Formula; Symmetry; System; Theory; Remark; Result; experiment
antiperovskite Mn3GaC; Pm-3m; spins ferromagnetic; PW91; doubtful; cell volume per atom 12 Å^3/atom; Mn3GaC (Pm-3m): volume = 11.83 Å³/atom (diffraction)
trigonal Te₃Ti₂; P3̄1c, trigonal; +1.6% uniaxial strain parallel to [0001]; DFT (r2SCAN); -; "lattice parameter a 6.767 angstrom; c-axis lattice parameter 12.88 angstrom; D_calc 6.223 g/cm^3; mean distance to the closest neighbouring atom 2.780 angstrom; d_min(Ti–first shell) 2.778 angstrom; longest Ti bond length in the first coordination shell 3.091 angstrom"; -
delta′-NbN; P63/mmc; -; MACE-MPA-0 (machine-learned potential); -; cell volume per atom 11 Å^3/atom; volume = 10.55 Å³/atom (diffraction)
orthorhombic Li₄SiO₄ (tetralithium orthosilicate); Cmcm, orthorhombic; -; DFT-PBEsol; -; bulk modulus 95 GPa; -
HfS₄Sn; -; two-dimensional (2D) nanosheet, uniaxial Δa/a0 = +3%, with a the shortest lattice vector; DFT-PBEsol; -; "ΔE vs. the undeformed cell 7.325 meV atom⁻¹; in-plane uniaxial stress (+ tensile, − compressive) 2.075 N/m"; -
CaO₄Sn₃; -; two-dimensional (2D) nanosheet, isotropic in-plane strain of +3%; HSE06@PBE; doubtful; E_vac − E_CBM 2.8 eV; -
monoclinic GeO₆SiSn; P2, monoclinic; -; MACE-MPA-0 (machine-learned potential); -; cell volume per atom 18 Å^3/atom; -
rock-salt lanthanum arsenide; -; -3% biaxial strain parallel to (001); DFT (r2SCAN); -; calculated energy band gap 0.0 eV; -
rhombohedral Al₂O₃ (aluminium oxide); R3m, rhombohedral; +0.75% biaxial strain parallel to (0001); revTPSS; -; "ΔE vs. the undeformed cell 1.588 meV atom⁻¹; half-trace of the in-plane stress tensor (compression negative) 4.026 GPa"; -
monoclinic Ge₂HfO₈Ti; C2/m, monoclinic; +2% biaxial strain parallel to (010); DFT-PBEsol; -; calculated energy band gap 1.4 eV; -
monoclinic Ga₄In₄SSe₇; Pm, monoclinic; +2.4% uniaxial strain parallel to [010]; HSE06@PBE; -; calculated energy band gap 1.0 eV; -
hexagonal BSb (boron antimonide); P6₃/mmc, hexagonal; -; vdW-DF2; -; cell volume per atom 27 Å^3/atom; -
orthorhombic CoFe₆Ni; Amm2, orthorhombic; -; DFT-PBEsol; -; "lattice parameter a 2.810 angstrom; cell length b 7.915 angstrom; c-axis lattice parameter 7.915 angstrom; D_calc 8.542 g/cm^3; mean distance to the closest neighbouring atom 2.409 angstrom; d_min(Ni–first shell) 2.415 angstrom"; -
Pb2TiRuO6; P4/mmm; -; MACE-MPA-0 (machine-learned potential); -; cell volume per atom 13 Å^3/atom; -
SnSe2; -; sheet, -1.2% uniaxial strain in its plane, at right angles to a shortest lattice vector; WC; -; VBM depth below vacuum 5.9 eV; -
cubic TiW; Pm3̄m, cubic; -; DFT-PBE; -; "mean density of states in a window of roughly ±0.2 eV centred on EF 1.686 states/eV per atom; avg. Fermi velocity vF 4.427 10⁵ m/s; energy relative to the P4/mmm phase -55.80 meV atom⁻¹"; -
wurtzite BP; P63mc; at 5 GPa; DFT (r2SCAN); -; calculated Eg^dir 2.907 eV; BP (F-43m): smallest direct gap = 4.25 eV (film, photo- and electroreflectance)
monoclinic Mo₂Se₃Te₅W₂; Pm, monoclinic; -; PBE+D3(BJ); -; "d_min(Se–first shell) 2.526 angstrom; longest Se bond length in the first coordination shell 2.672 angstrom"; -
orthorhombic O₆Si₂Ti; C222, orthorhombic; -; DFT-PBEsol; -; "lowest zone-center optical phonon frequency (negative if imaginary) -51.68 cm-1; ⟨ε∞⟩ 2.766; directionally averaged long-wavelength refractive index 1.663"; -
monoclinic AlCu₂Ni; P2/m, monoclinic; +1% biaxial strain parallel to (001); optB86b-vdW; -; calculated energy band gap 0.0 eV; -
Tl2As2SnS6; P-3; -1.2% biaxial strain in the (0001) plane; PET-OMAD-S (machine-learned potential); -; cell volume per atom 25 Å^3/atom; unstrained Tl2As2SnS6 (P-3): volume = 25.17 Å³/atom (diffraction)
trigonal MoReTe₄; P3̄m1, trigonal; -; rev-vdW-DF2; -; net magnetic moment μ 0.1 μB/atom; -
trigonal GaIn₃SSe₃; P3m1, trigonal; -1% biaxial strain parallel to (0001); r2SCAN+rVV10; -; calculated Eg^dir 1.126 eV; -
rhombohedral MnInO₃ (indium manganite); R3m, rhombohedral; -; DFT-PBE; not the ground state; enthalpy of formation -1.6 eV/atom; -
tetragonal GeS₂SiZr₂; P4̄m2, tetragonal; -0.8% biaxial strain parallel to (001); PET-OMat-S (machine-learned potential); -; lowest zone-center optical phonon frequency (negative if imaginary) 131.3 cm-1; -
Fe3Co3Zn2C2; P4mm; -2% biaxial strain in the (001) plane; DFT-PBEsol; -; cell volume per atom 10 Å^3/atom; -
tetragonal LuP₂Pd₄; P4₂/mnm, tetragonal; -; SCAN; doubtful: it includes the strain energy of another functional's geometry; enthalpy of formation -0.8 eV/atom; -
orthorhombic MnO₄Pb; Cmmm, orthorhombic; -; PBE+U; -; largest on-site spin moment 3.305 μ_B; -
Fe2Co3Ni3; P-4m2; -; LAK; -; net magnetic moment μ 1.6 μB/atom; -
tetragonal AgCuMn₂Sb₂; P4̄m2, tetragonal; ε_biax = +1.5% in the (001) plane, all other strains zero; DFT-PBEsol; -; "mean distance to the closest neighbouring atom 2.730 angstrom; d_min(Ag–first shell) 2.819 angstrom; longest Ag bond length in the first coordination shell 2.905 angstrom"; -
trigonal AlIn₅N₆; P31m, trigonal; -; DFT (r2SCAN); -; hole effective mass mh* harmonically averaged over directions 0.245 mₑ; -
monoclinic FeMg₂O₅V; C2, monoclinic; -; PBE+U; -; largest on-site spin moment 4.240 μ_B; -